Computed values

Compound  Space group  System  Functional  Remark  Result  observed
Cd3Zn3C2S2  Cmm2  -  PET-MAD-S 1.6 (machine-learned potential)  -  bulk elastic modulus 74 GPa  -
rutile-type nickel difluoride  -  -  r2SCAN  -  atomic volume 11.0 A^3/atom  volume = 11.11 Å³/atom (diffraction)
Ta3VO10  Amm2, #38  ε_biax = +2.25% in the (100) plane, all other strains zero  PBE  -  calculated Eg^dir 1.702 eV  -
In5PAs4  I-4, #82  [100] axis strained by -3%, remaining dimensions unchanged  PBE+D3(BJ)  -  strain energy per atom 6.871 meV/atom; stress along the uniaxial loading direction (positive for tension) -2.664 GPa  -
B2 rubidium iodide  -  at p = 1 GPa  PBE  -  atomic volume 42.0 A^3/atom  RbI (Fm-3m) at ambient pressure: volume = 49.47 Å³/atom (diffraction)
Ta2Nb3N5  R-3m  at 20 GPa  r2SCAN  -  a 3.065 Å; unit-cell edge length c 37.49 Å; ρ_calc 11.61 g/cm³; average nearest-neighbor distance 2.155 Å; shortest N–X distance (X in the first shell) 2.135 Å; longest N bond length in the first coordination shell 2.195 Å  -
Be3CdO4  I-42m, #121  at the lattice parameters of Be3MgO4  r2SCAN+rVV10  -  electron effective mass 0.41 m₀  -
cubic perovskite caesium magnesium fluoride  -  ε_[111] = -3%, uniaxial  PBE+D3(BJ)  -  atomic volume 14.7 A^3/atom  -
rock-salt titanium(III) nitride  -  [111] axis strained by +1.5%, remaining dimensions unchanged  MEAM (force field)  -  strain energy per atom 3.672 meV/atom; stress along the uniaxial loading direction (positive for tension) 8.100 GPa  -
Hg2CoF6  Pnnm, #58  -  PBE+U  -  maximum local spin moment 2.790 μB  -
InTe2  P-3m1, #164  (001) biaxial strain, ε = +2%  PBEsol  -  DOS within ~0.2 eV of EF 0.581 states/eV per atom  -
Zr2S3Se  P-3m1, #164  -  LDA  doubtful: it includes the strain energy of another functional's geometry  formation energy per atom -1.75 eV per atom  -
GeSi3  R3m, #160  -  LDA  -  min. optical phonon freq. at Γ (imag. as negative) 94.61 cm⁻¹  -
W2SSe3  -  sheet, +1.6% uniaxial strain in its plane, at right angles to a shortest lattice vector, other dimensions held  HSE06@PBE  doubtful  CBM depth below vacuum 3.63 eV  -
KTiAsCl2  P-6m2, #187  -  PET-OMat-S (machine-learned potential)  -  formation energy per atom -1.30 eV per atom  -
HfWSe2Te2  P3m1, #156  -  rVV10  -  atomic volume 26.1 A^3/atom  -
Ti4MoN5  R-3m, #166  (0001) biaxial strain, ε = +2%  PBE  -  atomic volume 9.9 A^3/atom  -
CoPt3Ge4  Pm, #6  -  MACE-MPA-0 (machine-learned potential)  -  atomic volume 15.9 A^3/atom  -
NaAg3O2  R-3m, #166  at p = 7.5 GPa  HSE06  -  calculated Eg^dir 2.573 eV  -
rock-salt hafnium(IV) carbide  -  -  PBEsol  -  atomic volume 12.2 A^3/atom  -
carborundum (SiC)  P3m1, #156  (10-10) biaxial strain, ε = +2.4%  EDIP (force field)  -  atomic volume 10.7 A^3/atom  unstrained SiC (R3m): volume = 10.36 Å³/atom (diffraction)
AlH3  R-3c  -1% uniaxial strain along [0001]  PBE  doubtful  mh* (harmonic average over directions) 1.888 m₀  -
Sn2GeSiO8  Cmm2, #35  -  PBEsol  -  total (electronic + ionic) dielectric constant 14.4  -
MgCdZn2Si2O8  C2, #5  (010) biaxial strain, ε = -1.5%  PBEsol  doubtful  mh* (harmonic average over directions) 3.791 m₀  -
rock-salt cadmium(II) telluride  -  ε_[110] = -1.5%, uniaxial  LDA  -  calculated bandgap 0.00 eV  unstrained CdTe (phase not stated): band gap = 1.5 eV (unstressed)
Ta2WC3  C2/m, #12  ε_[010] = +2.4%, uniaxial  PBEsol  -  a 13.54 Å; unit cell dimension b 3.195 Å; unit-cell edge length c 6.158 Å; ρ_calc 14.89 g/cm³; average nearest-neighbor distance 2.191 Å; shortest Ta–X distance (X in the first shell) 2.190 Å  -
BaSrMn2O6  P-6m2, #187  FM state  SCAN  -  net spin moment 0.60 μB per atom  -
NbSi  Cmmm, #65  -  r2SCAN  -  a 3.559 Å; unit cell dimension b 4.683 Å; unit-cell edge length c 3.765 Å; ρ_calc 6.403 g/cm³; average nearest-neighbor distance 2.590 Å  -
zinc-blende SiGe  -  (001) biaxial strain, ε = +1.5%  GW (G0W0@PBE)  -  calculated bandgap 0.74 eV  Si0.5Ge0.5 (alloy, amorphous): optical gap = 1.45 eV (film, hydrogenated a-Si,Ge:H, about 50 at.% Ge, glow discharge, Tauc plot)
InGa2ScN4  P-42m, #111  -  GFN1-xTB (tight binding)  -  bulk elastic modulus 88 GPa  -
Ni3Au3Sn2  Amm2, #38  -  PET-OMat-S (machine-learned potential)  doubtful: it relaxed to a cell whose proportions differ from the given one's by over 8%; without LO-TO splitting  highest Γ-point phonon frequency 261 cm⁻¹  -
Pb2ZrHfO6  Pmm2, #25  -  r2SCAN  doubtful  mh* (harmonic average over directions) 0.600 m₀  -